## C18H8N4O2 (#12), at 2 GPa
r²SCAN+D4 results
average volume per atom: 8.8 Å^3/atom
lab value: C18H8N4O2 (C2/m) at ambient pressure: volume = 10.04 Å³/atom (296 K, diffraction)

## chalcopyrite InCuTe2, -2.25% uniaxial strain along [001]
HSE results
average volume per atom: 30.4 Å^3/atom
lab value: unstrained InCuTe2 (I-42d): volume = 29.33 Å³/atom (diffraction)

## KZnAs (P63/mmc)
r²SCAN results
average volume per atom: 26.2 Å^3/atom
lab value: volume = 26.43 Å³/atom (diffraction)

## HfCr3Al2C2 (P3m1)
LDA results
average volume per atom: 11.8 Å^3/atom